At the r²SCAN+D3(BJ) level, an Al1 As3 Ga2(11-20) slab in P3m1, No. 156 (10.1 Å slab) shows an ionization potential of 5.34 eV. At the vdW-DF-cx level, an isolated sheet of Pt1 Se4 Sn1 in C2/m, No. 12 (number of layers: 1) shows an ionization potential of 5.61 eV. According to PBE0@PBE, an ordered Ba0.5Ca0.5F2(11-20) slab in R-3m, No. 166 (8.3 Å slab) has an ionization potential of 8.66 eV. According to rev-vdW-DF2, a Ba2 La1 O6 Sb1(010) slab in C2/m, No. 12 (9.1 Å slab) has an ionization potential of 5.25 eV. At the r²SCAN level, an isolated sheet of Hf3 Se5 Te1 shows an ionization potential of 5.41 eV. At the GGA-PBE level, the (100) surface of In3Ga2P3As2 in Imm2 (6.2 Å film) shows an ionization potential of 5.00 eV. At the GGA-PBE level, the (11-20) surface of CaZn2Sb2 in P-3m1 (9.0 Å film) shows an ionization potential of 4.03 eV. According to r²SCAN, a (11-20) surface slab of Ge1 Te1 (thickness ≈ 13 Å, Cd substituted for the outermost Ge) has an ionization potential of 4.80 eV. According to HSE06@PBE, a S2 Sn1(001) slab in Fd-3m, No. 227 (10.4 Å slab) has an ionization potential of 6.61 eV. In experiments on S2 Sn1 (2H polytype, hexagonal layered, P-3m1), the ionisation energy is 6.44 eV (single crystal, (001) face, 300 K, XPS valence band and secondary electron cut-off). At the GGA-PBE level, the (010) surface of InGaAlAs3 in Imm2 (6.2 Å film) shows an ionization potential of 5.01 eV. According to GGA-PBE, the (10-11) surface of Li2HfN2 in P-3m1 (5.0 Å film) has an ionization potential of 2.70 eV. At the GGA-PBE level, an ordered Si0.5Ge0.5(010) slab in Cm, No. 8 (5.9 Å thick hydrogen-passivated film) shows an ionization potential of 4.71 eV.